Computed values

| compound | space group | method | result | expt. |
|---|---|---|---|---|
| ordered W0.2Mo0.8 | I4/m, no. 87 | RPBE | density of states within about 0.2 eV of the Fermi level 0.558 states/eV per atom | - |
| WMoSe4 | Pmmn | LDA | calculated band gap 0.7 eV | Mo0.5W0.5Se2 (monolayer, P63/mmc): optical gap 1.65 eV (monolayer, 12 K, photoluminescence) |